DFT results

stannite-type copper cadmium tin selenide by r2SCAN+D3(BJ)-ATM => mean atomic volume 24 Å³/atom; vs measured: volume = 24.26 Å³/atom (diffraction)
CdSnO3 (cadmium metastannate) (R3c) by PET-OMat-S (machine-learned potential) => mean atomic volume 13 Å³/atom
K3La2TbS6 (C2/m) by DFT (PBEsol) => mean atomic volume 27 Å³/atom
In2SiO (I-42d) by DFT (PBEsol) => mean atomic volume 21 Å³/atom